Computed values

According to MACE-MPA-0 (machine-learned potential), Y3ScIn4 (P4/mmm) has a VRH shear modulus G of 18.07 GPa, an E<sub>Hill</sub> of 49.37 GPa, a single-crystal elastic constant C11 of 69.56 GPa, a single-crystal elastic constant C12 of 54.10 GPa, a single-crystal elastic constant C13 of 59.02 GPa and a single-crystal elastic constant C33 of 69.91 GPa.
According to PET-MAD-S 1.6 (machine-learned potential), the (001) rock salt InAs surface (thickness t = 11.3 Å) has a surface energy per unit area of 0.40 J/m^2. As measured, InAs (F-43m) has a surface energy of 0.43 J/m² (single crystal, (110) face, indentation).
At the PBEsol level, Pt<sub>Ti</sub> in TiS (No. 194) (site fraction 1/18) shows a DOS near E<sub>F</sub> (about ±0.4 eV) of 0.606 states/eV per atom.
At the PBEsol level, UPd2Si2 (Fmmm) shows a DOS near E<sub>F</sub> (about ±0.4 eV) of 1.490 states/eV per atom and a largest local spin magnetic moment μ<sub>spin</sub> of 1.851 Bohr magnetons. In experiments on UPd2Si2 (I4/mmm), the ordered moment is 2.2 μB (for U, give or take 0.1, at 5 K, by neutron diffraction, on a single crystal).
According to PBEsol, MgSc<sub>2</sub>In (No. 47) has a lowest optical-branch frequency at the BZ center (negative for an imaginary mode) of 118.8 1/cm.
According to HSE06, a neutral Al vacancy in Pt2Al (I4/mmm) (27-atom cell) has a DOS near E<sub>F</sub> (about ±0.4 eV) of 0.302 states/eV per atom.
According to HSE06, Sc3AlO (Pm-3m) has a DOS near E<sub>F</sub> (about ±0.4 eV) of 0.553 states/eV per atom.
According to r2SCAN, Rh<sub>Ti</sub> in CsCl-type TiCo (site fraction 1/16) has a DOS near E<sub>F</sub> (about ±0.4 eV) of 0.683 states/eV per atom, a degree of spin polarisation around E<sub>F</sub> of 42.00 %, a total spin magnetic moment of the cell of 16.04 Bohr magnetons and a largest local spin magnetic moment μ<sub>spin</sub> of 1.454 Bohr magnetons.
According to HSE06, S<sub>Bi</sub> in LiBaBi (No. 194) (site fraction 1/8) has a calculated width of the largest electronic gap close to E<sub>F</sub> of 1.098 eV and a calculated highest occupied to lowest unoccupied eigenvalue gap of 0.000 eV.
According to PET-OMAD-S (machine-learned potential), HfTiBi (No. 62) has a lowest optical-branch frequency at the BZ center (negative for an imaginary mode) of 56.83 1/cm.
According to HSEsol, the (100) TaFe<sub>2</sub>Pt surface (No. 119) (thickness t = 7.4 Å) (remark: doubtful) has a work function of 4.58 eV.
At the r2SCAN level, KHBr<sub>2</sub> (No. 140) shows an electron effective mass m* of 0.36 m_e.
According to r2SCAN+SOC, V<sub>4</sub>W<sub>3</sub> (No. 139) has a DOS near E<sub>F</sub> (about ±0.4 eV) of 1.023 states/eV per atom.
At the r2SCAN level, the (11-20) Pt<sub>2</sub>AuCu surface (No. 166) (thickness t = 12.4 Å) (remark: doubtful) shows a DOS near E<sub>F</sub> (about ±0.2 eV) of 0.689 states/eV per atom.
At the r2SCAN level, orthorhombic intermetallic Ta2NbWRu2 (100) (#65) (t_film = 8.9 Å) shows a work function of 4.63 eV.
According to MEAM (force field), MnFe<sub>2</sub>Co<sub>2</sub> (No. 12) has a volume of 11.6 Å^3/atom.
At the HISS level, BaRh2Ge2 (I4/mmm) shows a DOS near E<sub>F</sub> (about ±0.2 eV) of 0.178 states/eV per atom.
At the r2SCAN level, the (101) surface of ZrAuGe2 (P4/nmm) (14.4 Å film) shows a work function of 4.92 eV.
At the AM05 level, N<sub>O</sub> (site 7 of 8) in Hf<sub>2</sub>ZrTiO<sub>8</sub> (No. 6) (x_N = 6.25%) shows a total spin magnetic moment of the cell of 1 Bohr magnetons and a largest local spin magnetic moment μ<sub>spin</sub> of 0.523 Bohr magnetons.
According to r2SCAN+D3(BJ)+SOC, As substituting for Si (3-fold site) in Hf3Cu4Si4 (C2/m) (1 in 12) (remark: doubtful: it includes the strain energy of another functional's geometry) has a ΔE<sub>sub</sub> of 0.41 eV.
According to LDA, the (10-10) WTiC<sub>2</sub> surface (No. 157) (thickness t = 14.8 Å) has a DOS near E<sub>F</sub> (about ±0.2 eV) of 0.437 states/eV per atom.
At the HSE06 level, the (010) surface of LaCuO3 (Pbcm) (6.3 Å film) shows a surface energy per unit area of 0.98 J/m^2.
According to r2SCAN, neutral v<sub>Ba</sub> (site 1 of 2) in LiBa<sub>3</sub>Nb<sub>2</sub>O<sub>9</sub> (No. 164) (supercell of 45 atoms) has an average nearest-neighbor outward relaxation at the defect site of 0.082 angstrom and a maximum host-atom displacement of 0.128 angstrom.
At the r2SCAN level, the (001) surface of RuAl2 (Fddd) (4.4 Å film) shows a nearest-neighbor distance averaged over all atoms of 2.548 angstrom, a separation of the film's two opposite outermost atomic planes of 2.276 angstrom and a closest atom–atom distance of 2.548 angstrom.
At the PET-OMat-S (machine-learned potential) level, FeOsIn<sub>6</sub> (No. 31) shows a S-wave velocity of the polycrystalline material of 2.280 km/s and a θ<sub>D</sub>^el of 267.5 K.
According to LDA, neutral v<sub>Sn</sub> in Cu<sub>4</sub>In<sub>3</sub>Sn (No. 25) (pure-element reservoirs, 32-atom supercell) (remark: doubtful: it includes the strain energy of another functional's geometry) has a defect formation energy of 1.54 eV.
At the r2SCAN+D3(BJ) level, a free-standing 2D crystal of HfSTe (No. 11) (2-layer-thick film) (remark: doubtful: the gap is so narrow that the bands may be crossed or inverted) shows a calculated band gap of 0.14 eV.
According to MACE-MPA-0 (machine-learned potential), Zn substituting for Pd (next to 10 Pd and 2 V) in VPd8 (I4/mmm) (1 in 24) has a ΔE<sub>sub</sub> of -1.13 eV.
According to PBEsol, Ba substituting for Cs in CsH (P-6m2) (1 in 18) (remark: doubtful: the moment doesn't fit the electron count, so bands are partly filled on this k-mesh) has a total spin magnetic moment of the cell of 0.501 Bohr magnetons and a largest local spin magnetic moment μ<sub>spin</sub> of 0.016 Bohr magnetons.
According to HSE06, the (11-20) Ti<sub>3</sub>VCN<sub>3</sub> surface (No. 160) (thickness t = 4.4 Å) has a calculated band gap of 0.00 eV.
At the HSE06 level, LaLuW<sub>3</sub>O<sub>12</sub> (No. 9) (remark: doubtful: it includes the strain energy of another functional's geometry) shows a formation energy referenced to the C2/c phases of La<sub>2</sub>W<sub>3</sub>O<sub>12</sub> and Lu<sub>2</sub>W<sub>3</sub>O<sub>12</sub> of 9.412 meV atom⁻¹.
According to PBEsol, the Heusler TbPd2Sn (1 1 0) surface (t_film = 4.7 Å) has a degree of spin polarisation around E<sub>F</sub> of -74.11 % and a largest local spin magnetic moment μ<sub>spin</sub> of 5.705 Bohr magnetons.